DFT results

the CsReCl6 (11-20) surface [R-3, no. 148] (14.0 Å slab) was studied in DFT-HSE06, where its maximum site-projected spin moment equals 1.390 Bohr magnetons.
the SrMnTeO6 (11-20) surface [P312, no. 149] (10.2 Å slab) was studied in BEEF-vdW, where its maximum site-projected spin moment equals 2.697 Bohr magnetons.
Within r2SCAN+rVV10, trirutile-type NiTa2O6 is found to have a maximum site-projected spin moment of 1.686 Bohr magnetons. As measured, NiTa2O6 (P42/mnm) has an ordered moment of 1.93 μB (tri-rutile, for Ni, 2 K, neutron powder diffraction).
NiO [R-3m] was studied in BLYP+U, where its maximum site-projected spin moment equals 1.723 Bohr magnetons. Experimentally, it has an ordered moment of 2 μB (rhombohedral, for Ni, neutron diffraction).
Within DFT-PBEsol, Cu2Mn2Ga2Se5S [P1] (remark: not the ground state) is found to have a maximum site-projected spin moment of 4.161 Bohr magnetons and a CuMnGaS3–CuMnGaSe3 mixing energy (Cm endmembers as reference) of -1.403 meV/atom.
I substituting for Te in FrRb3Te2 [P-4m2] (1 in 8) was studied in DD-PBE0, where its maximum site-projected spin moment equals 0.006 Bohr magnetons.
Bi2InFeO6 [R3, no. 146] was studied in LAK, where its maximum site-projected spin moment equals 4.129 Bohr magnetons.
Within DFT (LDA), NiIn2GeO6 [R3, no. 146] is found to have a maximum site-projected spin moment of 1.520 Bohr magnetons.
the TiVO4 (110) surface [C2221, no. 20] (9.2 Å slab) was studied in DFT-HSE06 (remark: doubtful: the cells may differ in a second way, such as a distortion that only some of them made, so their differences needn't come from the stated change), where its maximum site-projected spin moment equals 1.539 Bohr magnetons.
TaIrCoAl [R3m] was studied in DFT-r2SCAN, where its maximum site-projected spin moment equals 1.661 Bohr magnetons.
Cs6Cd6SCl11Br6 [C2/m] was studied in DFT-r2SCAN, where its maximum site-projected spin moment equals 0.703 Bohr magnetons.
Na2FeGeS4 [I-4, no. 82] was studied in DFT-PBEsol, where its maximum site-projected spin moment equals 3.049 Bohr magnetons.
Within DFT-PBEsol, the CrMoCN (11-20) surface [P-3m1, no. 164] (5.5 Å slab) (remark: doubtful: differences from other cells or methods may come from unequal k-meshes, smearings or other settings) is found to have a maximum site-projected spin moment of 0.931 Bohr magnetons.
A two-dimensional structure of MnSnS4 was studied in DFT-PBEsol (remark: doubtful: the moment doesn't fit the electron count, so bands are partly filled on this k-mesh), where its maximum site-projected spin moment equals 2.805 Bohr magnetons.
LaMnSbO6 [P312, no. 149] was studied in DFT-HSE06, where its maximum site-projected spin moment equals 2.759 Bohr magnetons.
Within DD-RSH-CAM, Co(Fe) in ordered K1.5Na0.5FeO4 [P-3m1, no. 164] (1-in-6 replacement) is found to have a maximum site-projected spin moment of 3.090 Bohr magnetons.
Within optB88-vdW, the TlCdCrCl6 (11-20) surface [P312, no. 149] (13.0 Å slab) is found to have a maximum site-projected spin moment of 2.792 Bohr magnetons.
the KNaEuNbO5 (100) surface [P4/nmm, no. 129] (11.3 Å slab) was studied in DFT-HSE06, where its maximum site-projected spin moment equals 6.000 Bohr magnetons.
Within DFT-r2SCAN, Mn(Mg) (4-fold site) in majindeite (Mg2Mo3O8) (1-in-4 replacement) (remark: doubtful: this method may have relaxed the cell to another structure than the given one) is found to have a maximum site-projected spin moment of 4.067 Bohr magnetons.
Within DFT-r2SCAN, a (10-10)-oriented film of LiTl2TiCl6 (roughly 12 angstroms thick, using the ordered phase's crystallographic axes, outermost chlorine atoms replaced by bromine) is found to have a maximum site-projected spin moment of 0.848 Bohr magnetons.
Within DFT-HSE06, the (111) surface of Rb2MnI6 [Fm-3m] (19.2 Å film) is found to have a maximum site-projected spin moment of 4.061 Bohr magnetons.
the double perovskite Ca2CoTeO6 (010) surface (8.4 Å slab) was studied in WC, where its maximum site-projected spin moment equals 2.678 Bohr magnetons.
A two-dimensional structure of PbMn2Br6 [C2/m, no. 12] (number of layers: 1) was studied in optB86b-vdW+U, where its maximum site-projected spin moment equals 4.606 Bohr magnetons.
Within r2SCAN+rVV10, Cr substituting for Ti (3-fold site) in TiO [P-62m] (1 in 18) (remark: doubtful: differences from other cells or methods may come from unequal k-meshes, smearings or other settings) is found to have a maximum site-projected spin moment of 2.498 Bohr magnetons.
the LuCoH3 (100) surface [Cmcm, no. 63] (3.5 Å slab) was studied in DFT-PBEsol, where its maximum site-projected spin moment equals 0.763 Bohr magnetons.
The (001) surface of Gd2S3 [Pnma] (22.6 Å film) was studied in HSE12, where its maximum site-projected spin moment equals 7.027 Bohr magnetons.
Within r2SCAN+rVV10, the Cs2LiFeCl6 (110) surface [Fm-3m, no. 225] (10.6 Å slab) (remark: not the ground state) is found to have a maximum site-projected spin moment of 4.058 Bohr magnetons.
The (010) surface of AgCo2NiF8 [Cmmm] (10.2 Å film) was studied in r2SCAN+rVV10 (remark: not the ground state), where its maximum site-projected spin moment equals 2.934 Bohr magnetons.
the beta-YF3-type GdF3 (010) surface (10.4 Å slab) was studied in HSEsol, where its maximum site-projected spin moment equals 6.943 Bohr magnetons.
The (110) surface of Cs2CrF6 [Fm-3m] (6.3 Å film) was studied in HLE16, where its maximum site-projected spin moment equals 2.355 Bohr magnetons.
Np2Se5 [P42/nmc, no. 137] was studied in TASK (remark: doubtful: the k-mesh, or the interpolation on it, may be too coarse), where its maximum site-projected spin moment equals 3.687 Bohr magnetons.
CdNiF4 [Cmmm, no. 65] was studied in LDA+U, where its maximum site-projected spin moment equals 1.757 Bohr magnetons.